Simulation summary

crystal & symmetry & case & theory & remark & calculated smallest direct gap [eV] & observed \\
\hline
HfO₄Si & No. 65 & (010) surface plane, film 9.8 angstroms in thickness & DFT-PBE & doubtful & 1.152 & - \\
HfSn2S5Se & Cm & sheet, 1 layer & HSE06@PBE & - & 1.883 & - \\
PNbS4 & I-4 & (100) surface, 8.4 Å film & DFT-HSE06 & doubtful: the cells may differ in a second way, such as a distortion that only some of them made, so their differences needn't come from the stated change & 1.142 & - \\
GaS₄V & No. 63 & - & GLLB-SC & - & 1.100 & - \\
Sc3InN4 & R-3m & (11-20) surface, 8.1 Å film & DFT-PBE & - & 0.607 & - \\
Cd₃Se₄Zn & No. 121 & 2D sheet, 1L nanosheet & HSE06@PBE & - & 2.881 & - \\
TeZn & No. 216 & (110) surface plane, film 4.4 angstroms in thickness & HSE06@PBE & - & 3.155 & bulk TeZn (cubic, F-43m): band gap = 2.25 eV (300 K) \\
Ge₂SSe & No. 26 & 2D sheet, layer count 2 & DFT-PBEsol & - & 1.199 & bulk Ge2SSe (alloy, Pnma): smallest direct gap = 1.38 eV (polarised absorption and photoreflectance) \\
Si-I & - & (001) surface plane, film thickness: 6.8 Å, termination: H & DFT (LDA) & - & 1.522 & bulk Si (Fd-3m): smallest direct gap = 3.4 eV (300 K) \\
Zr3TiSe8 & Pmm2 & - & HSE03 & doubtful: differences from other cells or methods may come from unequal k-meshes, smearings or other settings & 1.137 & - \\
BrCdS₂Sb & No. 12 & (010) surface plane, film 7.8 angstroms in thickness & HSE06@PBE & - & 2.665 & - \\
CdHgTe₃Zn & No. 44 & (010) surface plane, film 11.4 angstroms in thickness & PBE+D3(BJ) & - & 0.893 & - \\
Cs₂CuNbSe₄ & No. 70 & - & DFT-HSE06 & - & 2.914 & - \\
S₄Se₂W₃ & No. 8 & 2D sheet, layer count 2 & DFT-HSE06 & - & 1.714 & - \\
O₅Ta₂ & No. 65 & (110) surface plane, film 7.4 angstroms in thickness & HSE06@PBE & - & 4.904 & bulk O5Ta2 (Amm2): band gap = 4.0 eV (powder, diffuse reflectance) \\
HfS₂ & No. 194 & 2D sheet, layer count 2 & DFT-PBEsol & - & 1.084 & - \\
CO₄Si & No. 20 & (110) surface plane, film 13.3 angstroms in thickness & PBE0@PBE & - & 5.962 & - \\
beta-InSe & No. 194 & 2D sheet, 1L nanosheet & HSE06@PBE & - & 2.376 & bulk InSe (P63/mmc): band gap = 1.34 eV (12 K, photoluminescence) \\
AlN₂Sc & No. 166 & - & DFT-HSE06 & - & 3.935 & - \\
AlAs₂Ga₃P₂ & No. 8 & (010) surface plane, film 5.9 angstroms in thickness & r²SCAN+D3(BJ)-ATM & - & 0.759 & - \\
PbMgSeTe & R3m & - & DFT-HSE06 & - & 1.432 & - \\
GePt₂SiTi₂ & No. 160 & (112̄0) surface plane, film 4.2 angstroms in thickness & DFT-r2SCAN & doubtful: the gap is so narrow that the bands may be crossed or inverted & 0.180 & - \\
Ga₂SSe & No. 160 & 2D sheet, layer count 4 & PBE+rVV10L & - & 1.117 & - \\
Cl₂ILi₃ & No. 139 & (110) surface plane, film 8.2 angstroms in thickness & DFT-PBEsol & - & 4.969 & - \\